Crystal; Space group; Case; Theory; Remark; Result; observed
CsSbF₆; R3̄; -; PBEsol; -; lowest zone-center optical phonon frequency (negative if imaginary) 52.93 1/cm; -
B2 GaRu; -; at 3 GPa; LDA; -; volume per atom 12.9 Å³/atom; GaRu (Pm-3m) at ambient pressure: volume 13.64 Å³/atom (diffraction)
fluorite-type NbH2; Fm-3m; -1.2% uniaxial strain along [001]; PBE; -; "electronic density of states near the Fermi level (within about 0.2 eV) 0.324 states/eV per atom; ⟨vF⟩ 5.510 10⁵ m/s"; -
ordered Ta₀.₅Nb₀.₅Si₂; P4/mmm; -; PBEsol; doubtful; intraband plasma frequency ωp (E ∥ c) 4.719 eV; -